Computed values

Compound	Symmetry	Case	experimental value	Functional	Remark	Result
CuF3	P6_322	biaxial ε∥ = -3%, (10-10) plane	-	HSE06	-	theoretical Eg^dir 0.396 eV; energy difference ΔE with respect to the unstrained lattice -55.96 meV per atom; ⟨σ∥⟩ (tension positive) -2.469 GPa
Ti6GaN	R-3	-	-	r2SCAN	-	formation energy from the elements -0.7 eV atom⁻¹
PbAl4Sb4S	R3m	-	-	WC	-	effective mass of electrons 0.45 m0
ilmenite-type ZnSiO3	R-3	-	ZnSiO3 (C2/c): volume = 11.05 Å³/atom (diffraction)	r2SCAN	-	volume 9 Å³/atom
Mg3Al	Pm-3m	-	-	PBEsol	-	volume 21 Å³/atom
InGaS2	C2/c	-	-	LDA	-	volume 22 Å³/atom
KRbAuBr3Cl	Pm	-	-	N12	-	volume 36 Å³/atom
HgCd3S4	P-4m2	in the HgZn3S4 lattice	-	HSE06@PBE	-	theoretical Eg^dir 1.932 eV
MoPd2Ir	Cmcm	-	-	LDA	-	DOS near EF (about ±0.4 eV) 0.810 states/eV per atom; enthalpy of mixing ΔH_mix from the P63/mmc end members MoIr3 and MoPd3 46.78 meV per atom
ScSbO4	Cmmm	-	-	PBEsol	-	volume 12 Å³/atom
MgHg2ZnSeTe3	Cm	-	-	r2SCAN	-	hole effective mass mh* harmonically averaged over directions 0.164 m0; largest normal-mode wavenumber at the simulation cell's Brillouin-zone center 292.8 1/cm; enthalpy of mixing ΔH_mix from the Cm end members Mg3ZnSeTe3 and Hg3ZnSeTe3 0.334 meV per atom
Rb3NaAuICl2	Pm	-	-	vdW-DF-cx	doubtful	effective mass of electrons 0.67 m0
K2HgSnSe4	I-42m	at 2 gigapascals	K2HgSnSe4 (tetragonal) at ambient pressure: band gap = 2.01 eV	WC	-	theoretical E_gap 1.4 eV
Ge5Si3	P-4m2	-	-	PET-OMat-S (machine-learned potential)	-	isotropic average of the lattice thermal conductivity tensor at 300 K 32.19 W m-1 K-1; lattice contribution to the thermal conductivity normal to the c axis at 300 K 36.59 W m-1 K-1; lattice thermal conductivity in the c direction at 300 K 23.40 W m-1 K-1; Tr(κL)/3 at 300 K with zero isotopic mass variance 35.39 W m-1 K-1
SrCrO4	I4_1/amd	-	-	LAK	-	theoretical Eg^dir 2.604 eV
CdZn5Te6	R3m	-	-	HSE06	doubtful: it includes the strain energy of another functional's geometry	formation energy from the elements -0.6 eV atom⁻¹
double perovskite Sr2AlTaO6	Fm-3m	-	static permittivity = 12	PBEsol	-	total (electronic + ionic) dielectric constant 26
KCd2InSe2S2	Fmm2	-	-	r2SCAN+D3(BJ)	-	total (electronic + ionic) dielectric constant 10
HfAg2Zn	Fm-3m	-	-	SCAN	-	DOS near EF (about ±0.2 eV) 0.337 states/eV per atom; Fermi-surface average of vF 6.700 10⁵ m/s
Y3Rh2Ag	P4/mmm	-0.75% biaxial strain in the (001) plane	-	PBEsol	without LO-TO splitting	highest Γ-point phonon frequency 190 1/cm
Y2ScGaN4	Pmmm	-	-	LDA	-	effective mass of electrons 0.16 m0
Y6AlSnC2	Fm-3m	-	-	WC	-	volume 23 Å³/atom
B2NP	P-4m2	-	-	r2SCAN	-	volume 9 Å³/atom
CaAuInGa	C2/m	at 3 GPa	-	PET-OMat-S (machine-learned potential)	-	frequency of the lowest Γ-point optical mode (negative values denote imaginary frequencies) 61.21 1/cm
ScRuCo2C	P4/mmm	-	-	PBEsol	-	volume 12 Å³/atom
ZrTa2VSi2	Cm	-	-	HSE06	-	theoretical E_gap 0.0 eV
Au2Ga2Te3Se	C2	-	-	r2SCAN	-	volume 29 Å³/atom
YHfGa6	P4/mmm	-	-	r2SCAN	-	electron-phonon resistivity at 300 K 16 μΩ-cm
CuS	P63mc	-	-	PBEsol+D3(BJ)	-	DOS near EF (about ±0.4 eV) 0.779 states/eV per atom
W5Mo3	Im-3m	-	-	r2SCAN+rVV10	-	theoretical E_gap 0.0 eV
Al6P2AsSb3	P3m1	-	-	AM05	-	volume 25 Å³/atom
VIr2Ga	Fm-3m	-	-	PBEsol	-	formation energy from the elements -0.3 eV atom⁻¹